Computed values

ScGaAlN3 in P3m1, -1% uniaxial strain along [1-100] by WC -> computed lowest direct band-gap energy E_dir 1.855 eV
SnPtS4 in P-3m1 by DFT-LDA -> computed lowest direct band-gap energy E_dir 1.372 eV
tetragonal ordered Cs0.5Rb0.5BrF in No. 107, at 1 GPa by B3LYP+SOC -> computed lowest direct band-gap energy E_dir 3.830 eV
3R-MoTe2 by rev-vdW-DF2 -> computed lowest direct band-gap energy E_dir 1.080 eV; vs expt.: MoTe2 (P63/mmc): smallest direct gap = 1.06 eV (roughly, as the A exciton's energy, at an unstated temperature, by spectroscopic ellipsometry, on exfoliated multilayer flakes)
rhombohedral SrThBr6 in No. 148 by SCAN -> computed lowest direct band-gap energy E_dir 4.450 eV
rhombohedral LiSc2BiO6 in No. 146, at 8 GPa by LDA (VWN) -> computed lowest direct band-gap energy E_dir 2.243 eV
delafossite AgAlO2 in R-3m, -0.8% biaxial strain in the (0001) plane by r2SCAN+D3(BJ) -> computed lowest direct band-gap energy E_dir 3.346 eV
YO2 in C2/m by DFT-LDA -> computed lowest direct band-gap energy E_dir 4.226 eV